Computed values

La3Rh4Si4 [#71]; GGA-PBEsol; near-Fermi-level density of states (DOS, window half-width ≈ 0.4 eV) 0.577 states/eV per atom
Sr2Pt6Si [#12], -1.5% axial strain in the [100] direction; r²SCAN; near-Fermi-level density of states (DOS, window half-width ≈ 0.2 eV) 0.315 states/eV per atom; strain energy per atom 2.300 meV atom⁻¹; σ (uniaxial, tension positive) -2.523 GPa
CaZrSO6 [#149]; r²SCAN; atomic volume 12.1 Å³/atom
MnHg3Se4 [#215]; GGA-PBEsol; C44 19.98 GPa; largest atomic spin magnetic moment 4.140 μB; MAE per atom (> 0 for easy axis) 0.000 meV atom⁻¹; K_MCA (> 0 for an easy axis) 0.000 MJ/m³; VRH Poisson's ratio 0.382; longitudinal sound speed in the polycrystalline material 3.112 km/s
K2TlPO4 [#44], (001) biaxial strain, ε = -1.5%; HSE (remark: doubtful); mh* (harmonic average over directions) 1.121 m0
MgCu2SiS4 [Pmn21], +1% biaxial strain in the (001) plane, other dimensions held; HSE; calculated minimum vertical band gap 3.013 eV [measured: unstrained MgCu2SiS4 (orthorhombic, Pmn21): band gap = 3.2 eV]
Mg2GeO4 [#74]; WC (remark: doubtful: it includes the strain energy of another functional's geometry); formation energy from the elements -2.36 eV atom⁻¹
Co3PtAl2 [#8]; EAM (force field) (remark: doubtful: it relaxed to a cell whose proportions differ from the given one's by over 8%); atomic volume 13.2 Å³/atom
ZnSiS [#156]; RPA@r²SCAN (remark: doubtful: it includes the strain energy of another functional's geometry); formation energy from the elements 0.00 eV atom⁻¹
ilmenite NiTiO3 [R-3], R-3 order with 25% unlike pairs; mTASK; magnetization M 0.40 μ_B/atom [measured: NiTiO3 (R-3): saturation moment per atom = 0.446 μB (in a saturating field, 1.5 K, pulsed-field magnetisation)]
CsRbMgCrH6 [#156], magnetic moments reversed on every other (10-10) plane; r²SCAN; atomic volume 16.8 Å³/atom
RbV2S2O [#123]; GGA-PBEsol; longitudinal sound speed in the polycrystalline material 5.398 km/s; transverse sound velocity vt of the polycrystalline aggregate 3.188 km/s; Debye temperature (elastic) 402.7 K
Pb2AlNbO6 [#225]; HSE; electron band mass 0.58 m0
CuAgPtNiAl4 [#47]; LDA; atomic volume 13.2 Å³/atom
C6H16Al2Cl4N2 [#2], +0.5% axial strain in the [010] direction; HISS; calculated energy band gap 7.72 eV
Ru2CuAl6 [#12], C2/m-type ordering; r²SCAN+SOC; formation energy from the elements -0.30 eV atom⁻¹